Computed values

1. Bi5PtSr8 (I-4), neutral antisite platinum on the bismuth sublattice (site 1 of 2), 28-atom cell, chemical potentials of the pure elements: PBEsol formation energy E_f 0.82 eV
2. Hf2SeTe3 (P-3m1), neutral Hf interstitial, 36-atom cell: SCAN+rVV10 theoretical electronic gap between occupied and empty levels 0.000 eV
3. (11-20)-oriented strontium zinc oxide surface (R-3m), 5.7 Å thick film: HSE06 theoretical bandgap energy 3.44 eV; vs measured: SrZnO2 (Pnma): band gap 3.95 eV (nanostructure, optical absorption edge)
4. AsGaIn2P2 (Cm): PBEsol theoretical maximum bandgap in the neighbourhood of the Fermi energy 0.379 eV, theoretical electronic gap between occupied and empty levels 0.379 eV